Simulation summary

Within SCAN, rock-salt HfN (Fm-3m) (at 1.5 GPa) is found to have a volume per atom of 11.3 Å³ per atom. In experiments on HfN (Fm-3m) at ambient pressure, the volume is 11.53 Å³/atom (diffraction).

Ba2AlTaO6 (P4/mmm) (-2% biaxial strain in the (001) plane) was studied in DFT (PBEsol), where its volume per atom equals 12.6 Å³ per atom.

Within DFT (PBEsol), MgCd₂ZnTe₄ (No. 6) is found to have a volume per atom of 32.4 Å³ per atom.

Within PET-OMat-S (machine-learned potential), Ag4PdCuSn2 (Pm) (-0.75% biaxial strain in the (001) plane) is found to have a volume per atom of 18.0 Å³ per atom.

fcc Pt was studied in DFT (PBEsol), where its volume per atom equals 15.1 Å³ per atom. When Pt (Fm-3m) is measured, the volume is 15.08 Å³/atom (diffraction).

Within DFT-LDA, Ga₃Al₃PAs₅ (No. 156) is found to have a volume per atom of 21.9 Å³ per atom.

Within PET-OMat-S (machine-learned potential), RuNi (No. 166) (-1.6% (0001) biaxial strain) is found to have a volume per atom of 12.2 Å³ per atom.

Within GFN1-xTB (tight binding), Sn₂Ge₃Si₇ (No. 8) (+3% [001] uniaxial strain) is found to have a volume per atom of 24.3 Å³ per atom.

NiO (Fm-3m) (+2.4% biaxial strain in the (001) plane) was studied in MACE-MPA-0 (machine-learned potential) (remark: not the ground state), where its volume per atom equals 9.9 Å³ per atom. As measured, unstrained NiO (Fm-3m) has a volume of 9.08 Å³/atom (diffraction).

WSiC₂ (No. 8) (-2.4% (001) biaxial strain) was studied in PET-OMat-S (machine-learned potential), where its volume per atom equals 11.4 Å³ per atom.

Within PET-OMAD-S+D3(BJ) (machine-learned potential), AlPS₂Te₂ (No. 5) is found to have a volume per atom of 26.2 Å³ per atom.

Sc2InAlN4 (Cmmm) (-2% uniaxial strain along [100]) was studied in LAK, where its volume per atom equals 11.1 Å³ per atom.

ordered Si₀.₆₂₅Ge₀.₃₇₅ (No. 215) (under 1.5 GPa pressure) was studied in GFN1-xTB (tight binding), where its volume per atom equals 22.4 Å³ per atom.

Within optB88-vdW, HfZrC2 (R-3m) is found to have a volume per atom of 12.8 Å³ per atom.

Pd2Ge (P63/mmc) (at 5 GPa) was studied in DFT (PBE), where its volume per atom equals 14.9 Å³ per atom.

rutile NiF₂ (-0.8% (001) biaxial strain) was studied in MACE-MPA-0 (machine-learned potential), where its volume per atom equals 11.2 Å³ per atom. When unstrained NiF2 (P42/mnm) is measured, the volume is 11.12 Å³/atom (diffraction).

Within DFT (PBE), In4PAs3 (Pmm2) (+2.4% biaxial strain in the (001) plane) is found to have a volume per atom of 29.4 Å³ per atom.

Within DFT (PBEsol), ZnNiO₂ (No. 12) (remark: not the ground state) is found to have a volume per atom of 9.3 Å³ per atom.

V₆CN₂ (No. 149) was studied in SevenNet-0 (machine-learned potential), where its volume per atom equals 10.6 Å³ per atom.

Within DFT (PBE), Ni2In-type Mn₂Sn (-1% [11̄00] uniaxial strain) is found to have a volume per atom of 15.9 Å³ per atom. In experiments on unstrained Mn2Sn (P63/mmc), the volume is 15.48 Å³/atom (diffraction).

AgPb₂ (No. 191) was studied in PET-OMAD-S (machine-learned potential), where its volume per atom equals 26.6 Å³ per atom.

Ga₅AlSb₆ (No. 156) (+0.75% (112̄0) biaxial strain) was studied in DFT (PBEsol), where its volume per atom equals 29.0 Å³ per atom.

ordered W₀.₅Mo₀.₅Se₂ (No. 187) (-1% (0001) biaxial strain) was studied in GFN1-xTB (tight binding) (remark: doubtful: it relaxed to a cell whose proportions differ from the given one's by over 8%), where its volume per atom equals 19.0 Å³ per atom.

ordered Ta₀.₅Nb₀.₅N (No. 174) was studied in PET-OMat-S (machine-learned potential), where its volume per atom equals 11.7 Å³ per atom.

Within GFN1-xTB (tight binding), WTiS₂Se₂ (No. 156) (remark: doubtful: it relaxed to a cell whose proportions differ from the given one's by over 8%) is found to have a volume per atom of 17.4 Å³ per atom.

Mn₆Rh₆NiGa₂ (No. 227) was studied in DFT (PBE), where its volume per atom equals 14.4 Å³ per atom.

Within MACE-MPA-0 (machine-learned potential), SnGeSi (Cm) (-1.6% biaxial strain in the (001) plane) is found to have a volume per atom of 25.4 Å³ per atom.

ZrSSe (No. 12) (+0.75% [010] uniaxial strain) was studied in PET-OMat-S+D3(BJ) (machine-learned potential), where its volume per atom equals 23.3 Å³ per atom.

spinel CoCr₂O₄ (-2.4% (001) biaxial strain) was studied in DFT (PBEsol), where its volume per atom equals 10.0 Å³ per atom. Experimentally, unstrained CoCr2O4 (Fd-3m) has a volume of 10.34 Å³/atom (diffraction).

Within DFT (PBE), TiTaSiGe (No. 47) (-1% (001) biaxial strain) is found to have a volume per atom of 15.8 Å³ per atom.

Within DFT (PBE), Ba2CoMoO6 (Fm-3m) (remark: not the ground state) is found to have a volume per atom of 13.3 Å³ per atom. Experiment gives it a volume of 13.22 Å³/atom (diffraction).

Within SevenNet-0 (machine-learned potential), BaSrNb2O6 (P4/mmm) is found to have a volume per atom of 14.0 Å³ per atom.